First-principles data

We ran HSE on BeAl₂SiO₆ (space group P2₁/c) and found that its theoretical energy band gap is 7.0 eV. When CaHgO2 (space group R-3m) is calculated with DD-RSH-CAM with spin-orbit coupling, the theoretical energy band gap is 5.2 eV. When TlBi₅B₁₀O₂₄ (space group P2₁) is calculated with HSE06+D3, the theoretical energy band gap is 3.4 eV. When Cs₈Hf₂Zr₂Ti₁₁GeO₃₅Te (space group P1) is calculated with HSE, the theoretical energy band gap is 3.8 eV. When MgGa₂GeP₄ (space group I4̄2m) is calculated with r²SCAN, the theoretical energy band gap is 1.8 eV. When Zn₃Al₄O₉ (zinc aluminum oxide) (space group C2/c) is calculated with HSE, the theoretical energy band gap is 5.2 eV. We ran HSE on Zn₈P₂SeS₃Br₂ (space group P4̄) and found that its theoretical energy band gap is 2.7 eV. We ran r²SCAN on the Lu-Sc-Pd compound LuScPd₂ (space group Fm3̄m) and found that its theoretical energy band gap is 0.0 eV. When BaSrTe₂ (barium strontium telluride) (space group R3̄m) is calculated with HSE, the theoretical energy band gap is 2.3 eV. We ran r2SCAN0 on Ba24AuZr5O36 (space group P-1) and found that its theoretical energy band gap is 3.3 eV. When InPaN2 (space group R-3m) is calculated with HSE, the theoretical energy band gap is 1.3 eV. When Na₅WSbSe₂S₆ (space group I4̄) is calculated with HSE, the theoretical energy band gap is 2.5 eV. We ran DD-r2SCANH with spin-orbit coupling on Mg₂TaN₃ (magnesium tantalum nitride) (space group C2/c) and found that its theoretical energy band gap is 3.1 eV. We ran HSE on Cs2InBr5 (space group Pnma) and found that its theoretical energy band gap is 3.1 eV. When γ-germanium(II) selenide is calculated with HSE, the theoretical energy band gap is 0.2 eV. In the lab, GeSe (P63mc) shows an optical gap of 0.5 eV (nanostructure, doped, 295 K, synchrotron FTIR absorbance). When HgZnSeS (space group R3m) is calculated with r²SCAN, the theoretical energy band gap is 0.2 eV. We ran r²SCAN on NaCa₃La₃Cd₆As₆Se₅ (space group P3m1) and found that its theoretical energy band gap is 0.1 eV. When Ba7Cu8AuSi16O48 (space group P1) is calculated with HSE, the theoretical energy band gap is 2.4 eV. We ran HSE on Mg₂ZnBeTe₄ (magnesium zinc beryllium telluride) (space group Pmn2₁) and found that its theoretical energy band gap is 2.9 eV. When InTaSe3 (space group Pnma) is calculated with r²SCAN, the theoretical energy band gap is 0.2 eV. We ran r2SCANh on Ag₃₂Pt(SO₄)₈Te₇ (space group R3) and found that its theoretical energy band gap is 1.9 eV. We ran HSE on W₁₄O₄₁(O₂) (space group P1̄) and found that its theoretical energy band gap is 1.4 eV. When Zn₅In₄As₄Te₅ (space group Cmc2₁) is calculated with r2SCAN+rVV10, the theoretical energy band gap is 0.8 eV. When HgNb₈P₄Se₈ (space group P6̄m2) (no spin) is calculated with r2SCAN+rVV10, the theoretical energy band gap is 0.0 eV. When AgIn₃₁P₃₁I (space group R3m) is calculated with HSE, the theoretical energy band gap is 1.1 eV. We ran r²SCAN on ZnSiSb2 (space group I-42d) and found that its theoretical energy band gap is 0.8 eV. We ran r2SCANh on Ca₁₆La₇Sb₈AsO₄₈ (space group P1) and found that its theoretical energy band gap is 4.6 eV. We ran HSE on wurtzite ZnO (space group P63mc) and found that its theoretical energy band gap is 2.5 eV. Experimentally, it has a band gap of 3.38 eV (wurtzite). We ran an optimally tuned hybrid with spin-orbit coupling on Rb₂CdZnH₂Te₂ (space group P2₁/m) and found that its theoretical energy band gap is 3.5 eV. When KAgSc₂V₄O₁₄ (space group P2) is calculated with HSE, the theoretical energy band gap is 3.6 eV. We ran r²SCAN on HfTa2 (space group C2/m) and found that its theoretical energy band gap is 0.0 eV. We ran HSE on Pb3Ti2W2O13 (space group Fmm2) and found that its theoretical energy band gap is 1.8 eV.